Simulation summary

## BiTlF6 (space group R-3, No. 148)
revTPSS results
hole effective mass (harmonic mean over directions): 1.301 m0

## Bi2Se2Te (space group R3m, No. 160), +3% equibiaxial strain in (0001), other strain components zero
GFN1-xTB (tight binding) results
strain energy: 15.99 meV/atom
⟨σ∥⟩ (tension positive): 2.892 GPa

## Hf4InC2As (space group P-6m2, No. 187)
PET-OMat-S (machine-learned potential) results
enthalpy of formation: -0.87 eV/atom

## Ti2SeS (space group P-3m1, No. 164)
hybrid DFT (HSE06) results
remark: doubtful: it includes the strain energy of another functional's geometry
enthalpy of formation: -1.35 eV/atom

## Fe6Si (space group R-3m, No. 166), FM
DFT (r2SCAN) results
DOS near EF (about ±0.2 eV): 0.612 states/eV per atom
DOS spin polarization near EF: -40.72 %
largest atomic spin magnetic moment: 2.625 Bohr magnetons

## FeSb2O6 (space group P312)
DFT (r2SCAN) results
volume: 11.3 Å3/atom

## CaCoNiGa2 (space group P4_2/mmc, No. 131)
DFT (PBEsol) results
remark: without LO-TO splitting
top zone-centre optical mode: 277 1/cm

## ZrMnGe (space group P-62m, No. 189)
PET-OMat-S (machine-learned potential) results
elastic modulus C44: 100.9 GPa
ν (Hill average): 0.229
longitudinal wave velocity of the polycrystalline aggregate: 5.121 km s⁻¹
transverse wave speed cT in a polycrystalline solid: 3.038 km s⁻¹
Debye temperature from elastic constants: 393.9 K

## Ca2Ni3 (space group P-3m1)
DFT (r2SCAN) results
DOS near EF (about ±0.2 eV): 0.806 states/eV per atom
Hill shear modulus: 22.60 GPa
Hill Young's modulus EH: 58.03 GPa
elastic modulus C11: 133.5 GPa
elastic modulus C12: 46.02 GPa
elastic modulus C13: 10.19 GPa

## niobium diselenide (space group P6_3/mmc, No. 194), uniaxial strain ∥ [1-100]: +3%
r2SCAN+D3(BJ) results
DOS near EF (about ±0.4 eV): 0.611 states/eV per atom
strain energy: 7.363 meV/atom
σ (uniaxial, tension positive): 3.779 GPa

## LuBiSi2O7 (space group C2, No. 5)
DFT (r2SCAN) results
mean distance between the lutetium site and the 4 closest atoms: 2.208 Å

## C4H4N8 (space group P2_1/c, No. 14), P = 6 GPa
r2SCAN+D4 results
electron effective mass: 1.27 m0

## Sc5HfAg4 (space group P4/mmm, No. 123)
PET-OMat-S (machine-learned potential) results
elastic modulus C44: 48.98 GPa
ν (Hill average): 0.323
longitudinal wave velocity of the polycrystalline aggregate: 4.233 km s⁻¹
transverse wave speed cT in a polycrystalline solid: 2.165 km s⁻¹
Debye temperature from elastic constants: 262.4 K

## Y5C (space group R-3m, No. 166), uniaxial strain ∥ [1-100]: +2.4%
DFT (PBEsol) results
volume: 27.1 Å3/atom

## δ′-dititanium nitride, +1.5% (110) biaxial strain
GFN1-xTB (tight binding) results
volume: 12.4 Å3/atom
expt.: unstrained Ti2N (I41/amd): volume 12.58 Å³/atom (diffraction)

## Ba2ZnBi2 (space group Ibam, No. 72), uniaxial strain ∥ [010]: -1.2%
hybrid DFT (HSE06) results
calculated direct gap Eg,dir: 0.847 eV
strain energy: 1.124 meV/atom
σ (uniaxial, tension positive): -0.722 GPa

## ZrV5 (space group Cmmm, No. 65)
BEEF-vdW results
calculated E_gap: 0.00 eV

## ScNbF8 (space group Amm2, No. 38)
r2SCAN+D3(BJ) results
median energy of optical excitations: 9.951 eV

## FeCo2Pt5 (space group Cmmm, No. 65)
HISS results
calculated E_gap: 0.00 eV

## Ni3Au (space group P6_3/mmc, No. 194)
AM05 results
calculated E_gap: 0.00 eV

## CdMoN2 (space group P6_3mc, No. 186), uniaxial strain ∥ [0001]: -1.5%
WC results
DOS near EF (about ±0.2 eV): 0.138 states/eV per atom

## SrIn (space group Pm-3m, No. 221)
DFT (PBEsol) results
DOS near EF (about ±0.2 eV): 0.578 states/eV per atom
average band velocity magnitude at EF: 7.352 10⁵ m/s
Hill shear modulus: 19.96 GPa
Hill Young's modulus EH: 49.40 GPa
total energy with respect to the R-3m structure: -109.6 meV/atom
ν (Hill average): 0.238

## Cs2AlGaC4O12 (space group P-1)
DD-r2SCANH results
calculated E_gap: 8.37 eV

## Ta2ReS4Se2 (space group P3m1, No. 156)
HSE06+D3(BJ) results
remark: doubtful: it includes the strain energy of another functional's geometry
enthalpy of formation: -0.87 eV/atom